Calculated properties

With r²SCAN, we obtain for Ti3B16O6N16 (P-3) a magnetization M of 0.00 μB/atom.
With r²SCAN, we obtain for Y3NiSb3 (I-4m2) a mass per unit volume of 6.22 g cm⁻³, an energy relative to competing phases of 22 meV/atom, an E_coh of 4.72 eV per atom and a total DOS at the Fermi energy of 0.15 per eV per atom.
Calculations on NaMgZnBeScSe5 (P1) with r²SCAN yield a mass per unit volume of 4.36 g cm⁻³, an energy relative to competing phases of 45 meV/atom and an E_coh of 3.82 eV per atom.
Calculations on K2PtP2 (Cmcm) with r2SCAN+rVV10 yield a formation energy from the elements of -0.63 eV per atom.
Calculations on Li on Mg's site in Mg3P2 (P42/nmc) with the study of a defect (r2SCAN, against HSE06's band edges, with one trapped carrier's self-interaction removed) yield a ΔE_f of the defect at midgap under optimal growth conditions for its formation of 0.88 eV.
With r²SCAN, we obtain for YPd5Cd2 (I4/mmm) a bulk modulus B_0 of 131 GPa.
With r²SCAN, we obtain for Cs2SmYS4 (Pmma) (remark: 4f moments left out) a magnetization M of 0.00 μB/atom.
Calculations on Cu31O16 (R-3m) with r²SCAN yield a mean atomic volume of 12.8 Å^3/atom.
With r²SCAN, we obtain for Sc4Sn2N3 (P-3m1) a formation energy from the elements of -1.50 eV per atom.
Calculations on the (001) surface of CaRh2O4 (Pnma) with r²SCAN yield a surface formation energy of 1.67 J/m2.
With r2SCAN+rVV10, we obtain for TaS2Br2 (C2/m) a formation energy from the elements of -0.95 eV per atom.
With PBEsol, we obtain for AgFe2SnSe6 (P-1) a bulk modulus B_0 of 97 GPa.
As measured, AgGaS2 (Pna21) has a band gap of 2.7 eV (nanostructure, 295 K, optical absorption). Calculations on orthorhombic AgGaS2 with HSE06+D3 yield a computed electronic band gap of 2.49 eV.
Calculations on Mg2Te3O8 (C2/c) with r2SCAN, of the electrons alone, at long wavelengths yield a birefringence δ of 0.258 and a refractive index (RI) of 1.921.
With r²SCAN, we obtain for Sr4LaThW4N12 (Cmmm) a computed electronic band gap of 0.00 eV.
With r²SCAN, we obtain for BaBe13 (Fm-3c) (face: (1 0 0)) a Wulff-shape surface energy Σγ_hkl A_hkl/ΣA_hkl of 1.43 J/m2, a proportion of the equilibrium particle surface occupied by the dominant facet type of 68 %, an ECS flatness of 1, an elongation of the Wulff polyhedron of 1, a sphericity (Wulff construction) of 0.90 and a formation energy of a 5 nm nanoparticle of 0.162 eV per atom.